DFT results

Calculations on Fe(SCN)$_2$ (C2/m) with DFT (r2SCAN) yield a bulk modulus B of 19 GPa.
With a learned potential, we obtain for stannite CZGS (pair: Cu Zn) a ML-potential energy change for the most favourable interchange of two atoms (ML-relaxed cells, not DFT-relaxed) of 0.29 eV and a MLIP energy of the most stable alternative ordering relative to the crystal (smallest cells, or any cell if clearly below the crystal, relaxed with the MLIP but not DFT) of -6 meV per atom.
Calculations on A-site-ordered perovskite TmCu3Fe4O12 (Im-3) with DFT (r2SCAN) (remark: 4f moments left out) yield a total magnetic moment per atom of 0.7 Bohr magnetons per atom.
With DFT (r2SCAN), we obtain for wurtzite MgSe (P6$_3$mc) a total magnetic moment per atom of 0.0 Bohr magnetons per atom.
With G0W0@r2SCAN, with spin-orbit coupling where it matters, averaged at 300 K, over all directions, we obtain for SrCaPb (Pnma) an average hole effective mass (G0W0) of 0.349 mₑ.
With DFT (r2SCAN), we obtain for monoclinic Nd2ZnIrO6 (#14) (remark: 4f moments left out) a total magnetic moment per atom of 0.0 Bohr magnetons per atom.
With r2SCAN+rVV10, we obtain for KPr$_3$Te$_4$ (P6$_3$/mmc) a formation enthalpy of -1.7 eV atom⁻¹.
When As2Se2S (amorphous) is measured, the optical gap is 1.62 eV (298 K, glass; edge at 15% transmission, 0.178 cm thick (absorption about 8 cm-1), optical transmission). Calculations on As$_2$Se$_2$S (C2/m) with HSE06+D3 yield a theoretical smallest valence-to-conduction band separation at the same k-point of 1.18 eV, a theoretical band-gap energy (incl. SOC) of 1.09 eV, a density of 5.18 g cm⁻³ and a ΔE vs. competing phases of 28 meV per atom.
Calculations on PbTi2O6 (Pbcn) (pH: 7) with a Pourbaix diagram (r2SCAN, with tabulated energies of ions and oxides) yield a thermodynamic driving force for aqueous decomposition at pH 7 and a potential of 1.23 V of 0.02 eV atom⁻¹, an atomic fraction lost to dissolution or gas evolution at pH 7 and 1.23 V (excluding O and H) of 0.00 % and a volume ratio of oxygen-containing solid products to the parent phase at pH 7 and 1.23 V of 1.0.
Calculations on Co$_9$Si$_4$B$_2$ (I-42m) with time-dependent r2SCAN yield a TDDFT principal electron energy-loss peak position of 24.0 eV.
With r2SCAN, from the optical spectrum, we obtain for Cu3In (P63/mmc) a Drude plasma frequency of 8.39 eV.
Calculations on B-phase VO$_2$ with Boltzmann equation in r2SCAN yield an off-diagonal fraction κ$_{OD}$/κ$_L$ at 300 K (BTE, r2SCAN) of 6.12 % and a mean relative spectral width of the phonon modes at 300 K from Boltzmann transport theory at the r²SCAN level of 2.19 %.